DFT results

Ag1 N1 O3 (R-3c) was studied in mBJ, where its theoretical smallest direct gap equals 3.042 eV. Within PBEsol, Be1 Bi1 Ca2 Sb1 (Cmc2_1) is found to have a lowest optical phonon at the zone centre (negative if imaginary) of 52.25 cm⁻¹, a mean lattice thermal conductivity at 300 K of 1.771 W/(m K) and a mean lattice thermal conductivity at 300 K with a single isotope of each element of 1.782 W/(m K). zinc-blende InSb (F-43m) (+3.6% axial strain in the [110] direction) was studied in GAM, where its volume equals 39.3 Å³/atom. In the lab, unstrained InSb (F-43m) shows a volume of 33.98 Å³/atom (diffraction). I6 K2 Tl1 Y1 (R3) was studied in HSE06, where its theoretical smallest direct gap equals 4.037 eV. Within r2SCAN, Ag1 Zn3 (I4/mmm) is found to have a density of 8.554 g/cm³, a mean distance to the nearest neighbour of 2.745 Å, a lattice constant a of 3.883 Å, a lattice constant c of 7.830 Å and a mean distance from the Ag site to its 12 nearest neighbours of 2.753 Å. Within r2SCAN, C1 Cd1 N2 (R-3m) is found to have a theoretical smallest direct gap of 2.772 eV. Within HSE06, KNa5H4F2 (Cm) (remark: doubtful) is found to have a hole mass (harmonic mean over directions) of 2.473 m_e. Within r²SCAN+SOC, TaTiSi (Fmmm) is found to have a volume of 15.7 Å³/atom. Within r2SCAN, Sn5S2Se2Te (R3m) (+2.4% biaxial strain in the (10-10) plane, other dimensions held) (remark: doubtful: the cells may differ in a second way, such as a distortion that only some of them made, so their differences needn't come from the stated change) is found to have an energy relative to the unstrained cell of 7.107 meV/atom. Within LDA, LaYNi4In2 (P-6m2) is found to have a density of states within about 0.2 eV of the Fermi level of 0.594 states/eV per atom. Within r2SCAN, hexagonal Al4SiC4 (+0.75% (0001) biaxial strain) is found to have an energy relative to the unstrained cell of 1.882 meV/atom and a mean in-plane stress, positive in tension of 3.534 GPa. Cd1 Se1 Sn1 Te1 (P4mm) was studied in SevenNet-l3i5 (machine-learned potential), where its shear modulus (Hill average) equals 13.67 GPa, its Young's modulus (Hill average) equals 35.42 GPa, its Poisson's ratio (Hill average) equals 0.295, its longitudinal speed of sound in a polycrystal equals 2.736 km/s, its transverse speed of sound in a polycrystal equals 1.474 km/s and its elastic Debye temperature equals 159.7 K. In4 N1 Sb3 (Amm2) was studied in r2SCAN, where its lowest optical phonon at the zone centre (negative if imaginary) equals 30.65 cm⁻¹. Within r2SCAN, Mo2 S1 Se7 Ti2 (P3m1) is found to have a density of states within about 0.4 eV of the Fermi level of 0.258 states/eV per atom. Hg2ZnSeTe2 (Imm2) (at 3 GPa) was studied in PBEsol+D3(BJ), where its volume equals 27.7 Å³/atom. Within r2SCAN, Pd2 Pt1 Ti1 (P4/mmm) is found to have a density of 12.70 g/cm³, a mean distance to the nearest neighbour of 2.743 Å, a lattice constant a of 3.879 Å, a lattice constant c of 3.960 Å and a mean distance from the Ti site to its 12 nearest neighbours of 2.762 Å. Ag2 Ca1 Sn3 (P6/mmm) was studied in BLYP, where its density of states within about 0.2 eV of the Fermi level equals 0.457 states/eV per atom. Within r2SCAN, Al2TeSe4 (I4/m) (at 1 GPa) is found to have a volume of 25.7 Å³/atom. Nb4 Rh4 Sb1 Sn3 (P-43m) was studied in MACE-MPA-0 (machine-learned potential), where its shear modulus (Hill average) equals 61.20 GPa, its Young's modulus (Hill average) equals 164.5 GPa, its elastic constant C11 equals 241.9 GPa, its elastic constant C12 equals 143.3 GPa, its elastic constant C44 equals 70.67 GPa and its Poisson's ratio (Hill average) equals 0.344. Within HSE06, Ag1 Mg1 Na1 S4 Sn1 (I-4) is found to have a mean electron mass of 0.29 m_e. Within HSE06+D3, Ag2 Br4 Cl2 Hf1 (C2/m) is found to have a theoretical band gap of 3.47 eV. Ge1 Mn2 Sn1 Sr2 (Imma) was studied in rev-vdW-DF2+SOC (remark: not the ground state), where its density of states within about 0.4 eV of the Fermi level equals 0.876 states/eV per atom, its largest spin moment on one atom equals 3.283 μB and its largest orbital moment on one atom, in size equals 0.038 μB. Al6 Nb1 Pt3 Ta2 (Cmmm) was studied in MS2 (remark: doubtful: it includes the strain energy of another functional's geometry), where its energy of formation equals -0.62 eV/atom. Within PBEsol, MgCd5S4Se2 (Cm) is found to have a volume of 25.4 Å³/atom.